At the PET-OMAD-S (machine-learned potential) level, tetragonal Te [P4/mmm, tetragonal] shows an atomic volume of 31.1 Å³/atom. In experiments on Te (P3121), the volume is 33.94 Å³/atom (diffraction).

According to MACE-MPA-0 (machine-learned potential), MgBe2B2O6 [Pnnm] has a highest Gamma-point phonon wavenumber of the calculated cell of 1303 1/cm.

According to optB88-vdW, monoclinic Sn3Si11C2 [Cm, monoclinic] (remark: doubtful: it includes the strain energy of another functional's geometry) has a formation energy of 0.36 eV/atom.

At the PBE+D3 level, elpasolite AgCs2SbCl6 shows a formation energy of -1.47 eV/atom.

According to PBE, a Fe atom occupying a Ti lattice site (FeTi) in cubic perovskite TiSrO3 (1-in-8 replacement) has a lattice parameter a of 3.928 Å, a mean distance between the dopant and its 6 nearest neighbours of 1.951 Å and an atomic volume change ΔΩ/Ω0 of -0.640 %.

At the MACE-MPA-0 (machine-learned potential) level, a (11-20)-oriented surface of rhombohedral InYTeSe [R3m, rhombohedral] (6.3 Å thick film) shows a surface energy γ of 0.56 J m⁻².

According to PBEsol+SOC, Ni substituting for Ir in A15 V3Ir [Pm-3n] (25% Ni) has a DOS near EF (about ±0.4 eV) of 0.972 states/eV per atom.

At the HSE06@PBE level, the (110) surface of rock-salt MgSe [Fm-3m] (5.8 Å film) shows a calculated minimum direct energy gap of 0.979 eV. When bulk MgSe (zincblende, F-43m) is measured, the band gap is 4.0 eV.

According to PBEsol, KVSe2 [C2/c] has a DOS near EF (about ±0.2 eV) of 0.665 states/eV per atom.

According to r2SCAN, monoclinic ZrHfK4F12 [C2, monoclinic] (remark: doubtful: it includes the strain energy of another functional's geometry) has a formation energy of -3.74 eV/atom.

At the rev-vdW-DF2 level, the (11-20) surface of HfZrCN [R3m] (8.1 Å film) (remark: doubtful: it includes the strain energy of another functional's geometry) shows a surface energy γ of 3.49 J m⁻².

According to PBEsol, triclinic Sn2Pb2S3Se [P1, triclinic] has a lattice parameter a of 4.144 Å, a lattice parameter b of 7.174 Å and a unit-cell parameter c of 7.184 Å.

According to PBEsol, In2AlGaSb4 [Pm] (remark: doubtful) has a G_VRH of 22.96 GPa, a Hill-averaged Young's modulus of 59.15 GPa, a Poisson's ratio νH in the Hill approximation of 0.288, an empirically predicted hardness HV of 3.467 GPa, a longitudinal wave velocity of the polycrystalline aggregate of 3.805 km s⁻¹ and a vt (polycrystal) of 2.076 km s⁻¹.

According to PBE, orthorhombic MnK2Te2 [Ibam, orthorhombic] has a lattice parameter a of 7.482 Å, a lattice parameter b of 14.28 Å and a unit-cell parameter c of 6.995 Å. When MnK2Te2 (Ibam) is measured, a = 7.478, b = 14.105, c = 6.873 Å (diffraction, on the paper's own axes).

At the PBE level, a neutral In vacancy (VIn) (site 1 of 2) in rhombohedral GaIn2BiO6 [R3, rhombohedral] (supercell size: 30 atoms) shows a mean outward relaxation of the nearest neighbours around the defect of 0.192 Å and a maximum host-atom displacement of 0.585 Å.

According to RPBE, a (010)-oriented surface of monoclinic Ti3SeS2 [Cm, monoclinic] (9.8 Å thick film) has an E_vac − EF of 3.21 eV.